Computed values

LiHgP in F-43m was studied in DFT (LDA) (remark: without LO-TO splitting), where its highest-frequency Γ mode without LO–TO splitting equals 274 cm-1.
Within PET-OMAD-S (machine-learned potential), NbAs2 in C2/m (remark: without LO-TO splitting) is found to have a highest-frequency Γ mode without LO–TO splitting of 276 cm-1. When it is measured, the highest zone-centre phonon is 300 cm⁻¹ (monoclinic, single crystal, 10 K, polarized Raman scattering).
Within CHGNet 0.3.0 (machine-learned potential), LaCo₂B₂ in I4/mmm (remark: without LO-TO splitting) is found to have a highest-frequency Γ mode without LO–TO splitting of 543 cm-1.
Within DFT-PBEsol, BAl₂As₃ in Imm2 (remark: without LO-TO splitting) is found to have a highest-frequency Γ mode without LO–TO splitting of 598 cm-1.
Hf3TiN4 in P4/mmm was studied in DFT-PBEsol (remark: without LO-TO splitting), where its highest-frequency Γ mode without LO–TO splitting equals 656 cm-1.
TiRuNiAl in P4mm was studied in DFT-PBEsol (remark: without LO-TO splitting), where its highest-frequency Γ mode without LO–TO splitting equals 411 cm-1.
LiZnPS₄ in I-4 was studied in DFT-PBEsol (remark: without LO-TO splitting), where its highest-frequency Γ mode without LO–TO splitting equals 543 cm-1.
Within PET-OMat-S (machine-learned potential), antifluorite Mg2Sn in Fm-3m (+2% biaxial strain in the (001) plane) (remark: without LO-TO splitting) is found to have a highest-frequency Γ mode without LO–TO splitting of 212 cm-1. Measurements on unstrained Mg2Sn (antifluorite, Fm-3m) find a highest zone-centre phonon of 221 cm⁻¹ (ceramic, 300 K, Raman spectroscopy).